Calculated properties

According to DFT (r2SCAN), Ti3Al3C5 (P63/mmc) (+2% biaxial strain in the (0001) plane) has a strain normal to the (0001) plane of -0.982 %.
At the GFN1-xTB (tight binding) level, Mo3CrS4Se4 (P3m1) (+1.6% uniaxial strain along [11-20], other dimensions held) (remark: doubtful: it relaxed to a cell whose proportions differ from the given one's by over 8%) shows an energy relative to the unstrained cell of 1.669 meV/atom and a uniaxial stress, positive in tension of 1.842 GPa.
According to PET-OMat-S (machine-learned potential), Hf₂Ag (Fmmm, #69) has a volume of 20.7 Å³/atom.
At the EAM (force field) level, Mg2Pb (Fm-3m) (+2% uniaxial strain along [110]) shows a lowest optical phonon at the zone centre (negative if imaginary) of 154.8 cm⁻¹.
At the vdW-DF-cx level, a 2D sheet of SnCdS₂ (lattice parameters set to SnCdSe₂ values) shows a mean electron effective mass of 0.40 m_e.
According to PET-OMat-S (machine-learned potential), Sn2Si3C5 (P3m1) has an elastic constant C44 of 105.6 GPa.
At the DFT (LDA) level, NbBr₄ (niobium tetrabromide) (C2/m, #12) (remark: doubtful: it includes the strain energy of another functional's geometry) shows a formation energy of -1.26 eV/atom.
At the DFT (PBEsol) level, BaSrTi₂O₆ (BST50) (Amm2, #38) shows a lowest optical phonon at the zone centre (negative if imaginary) of -47.09 cm⁻¹.
According to PET-OMAD-S (machine-learned potential), LiAg₃Cl₂Br₂ (P4mm, #99) (remark: without LO-TO splitting) has a highest zone-center phonon frequency of 276 cm-1.
According to TPSS, Zn₄S₂SeTe (Pmm2, #25) (-1% (010) biaxial strain) has a computed smallest direct gap of 1.295 eV.
At the DFT (PBE) level, SnGeTe₂ (P4/mmm, #123) shows a bulk modulus of 43 GPa.
At the PBE+U level, Li₃Ni₃MnO₈ (C2/m, #12) shows a computed gap between filled and empty bands at the mesh's k-points, which can be wider than the band gap (0 if under 0.1 eV) of 0.00 eV.
According to DFT (PBE), Co3Ni2Si10 (Immm) (+3.6% shear strain between [001] and [100]) has an energy relative to the unstrained cell of 2.256 meV/atom and a shear stress of 1.643 GPa.
At the DFT (PBEsol) level, a 2D sheet of TiPSe₃ (remark: doubtful) shows a density of states at the Fermi level of 0.418 states/eV per atom, a spin polarisation near the Fermi level of -21.74 % and a largest spin moment on one atom of 0.722 μB.
According to r²SCAN+rVV10, Sn₂SSe₃ (P3m1, #156) has a density of states within about 0.2 eV of the Fermi level of 0.347 states/eV per atom.
According to hybrid DFT (HSE06), MgZnO2 (Pmn21) (-1.6% uniaxial strain along [001]) has a computed smallest direct gap of 3.383 eV. When MgZnO2 (alloy, P63mc) is measured, the band gap is 4.5 eV (film).